Task: estimate the WC result for a 2D sheet of TiVO4 (in-plane uniaxial ε = +1.5%, ⊥ shortest lattice translation, other dimensions kept constant).
Answer: theoretical energy gap 0.00 eV

Task: estimate the DFT (PBEsol) result for InGa2N3 [Cmc21, No. 36].
Answer: theoretical energy gap 1.00 eV

Task: estimate the DFT (PBEsol) result for TbYAl4 [P6/mmm, No. 191].
Answer: theoretical energy gap 0.00 eV

Q: What does PBE+D3(BJ) give for CdBrI [P-4m2]?
A: The theoretical energy gap is 1.85 eV.

Task: estimate the HSE06@PBE result for Mg2PBr [P-6m2, No. 187] (shear strain of +4.5% between the [1-100] and [11-20] directions).
Answer: theoretical energy gap 1.58 eV

Task: estimate the LAK result for MoNb2N3 [P-3m1, No. 164].
Answer: theoretical energy gap 0.00 eV

Q: What does HSE06@PBE give for GaBiAl2O6 [Pm, No. 6]?
A: The theoretical energy gap is 3.43 eV.

Task: estimate the HSE06@PBE result for Cd3SSeTe [Imm2, No. 44] (biaxially strained by +2% in the (001) plane, cell otherwise fixed).
Answer: theoretical energy gap 1.09 eV

Q: What does HSE06+D3(BJ)+SOC give for rock-salt LaAs [Fm-3m]?
A: The theoretical energy gap is 0.00 eV.

In experiments on HfO2 (phase not stated), the band gap is 6.0 eV (gate dielectric).
Task: estimate the WC result for t-HfO2.
Answer: theoretical energy gap 4.55 eV

Task: estimate the DFT (r2SCAN) result for HfTaNb2C4 [Cmmm, No. 65] (at a pressure of 1.5 GPa).
Answer: theoretical energy gap 0.00 eV

Experimentally, ZnTe (F-43m) has a band gap of 2.39 eV (2 K).
Q: What does HSE06@PBE give for ZnTe [P63mc, No. 186]?
A: The theoretical energy gap is 2.21 eV.